Calculations on C<sub>8</sub>F<sub>12</sub>PtS<sub>4</sub> (space group P2<sub>1</sub>/c, #14) with HSE06 yield a calculated minimum vertical gap between the valence and conduction bands of 1.49 eV and a calculated E<sub>g</sub>^SOC of 1.52 eV. With r2SCAN+rVV10, we obtain for Ag<sub>2</sub>AlGaSe<sub>4</sub> (space group I-4, #82) a calculated minimum vertical gap between the valence and conduction bands of 1.29 eV. With HSE06, we obtain for ordered In<sub>1.5</sub>Al<sub>0.5</sub>O<sub>3</sub> (space group Ia-3, #206) a calculated minimum vertical gap between the valence and conduction bands of 3.23 eV. Calculations on CdGeRb<sub>2</sub>Se<sub>4</sub> (space group Fddd, #70) with HSE06 yield a calculated minimum vertical gap between the valence and conduction bands of 3.07 eV and a calculated E<sub>g</sub>^SOC of 2.95 eV. Calculations on Cu2FeGeSe4 (space group I-42m) with r2SCAN yield a calculated minimum vertical gap between the valence and conduction bands of 0.74 eV. Calculations on Cd<sub>3</sub>Cl<sub>8</sub>Li<sub>2</sub> (space group C2/m, #12) with HSE06 yield a calculated minimum vertical gap between the valence and conduction bands of 5.10 eV. Calculations on zircon-type ZrSiO<sub>4</sub> with HSE06 yield a calculated minimum vertical gap between the valence and conduction bands of 6.73 eV. Calculations on B<sub>3</sub>ErLi<sub>6</sub>O<sub>9</sub> (space group P2<sub>1</sub>/c, #14) with HSE06 (remark: 4f levels left out) yield a calculated minimum vertical gap between the valence and conduction bands of 6.61 eV. Calculations on GeAs<sub>2</sub> (germanium diarsenide) (space group Pbam, #55) with HSE06 yield a calculated minimum vertical gap between the valence and conduction bands of 1.36 eV and a calculated E<sub>g</sub>^SOC of 1.29 eV. When GeAs2 (Pbam) is measured, the band gap is 1.06 eV. With HSE06, we obtain for InPSr (space group Pnma, #62) a calculated minimum vertical gap between the valence and conduction bands of 0.77 eV and a calculated E<sub>g</sub>^SOC of 0.24 eV. Calculations on F<sub>9</sub>K<sub>2</sub>Nb<sub>3</sub> (space group C2/m, #12) with HSE06 yield a calculated minimum vertical gap between the valence and conduction bands of 2.25 eV. With HSE06, we obtain for BaSiO<sub>3</sub> (barium metasilicate) (space group C2/c, #15) a calculated minimum vertical gap between the valence and conduction bands of 6.30 eV.